Benchmark for C18H26 (P-1)

Volume: calculated: r2SCAN+rVV10 7.7 Å³/atom | experiment: 8.24 Å³/atom (100 K, diffraction)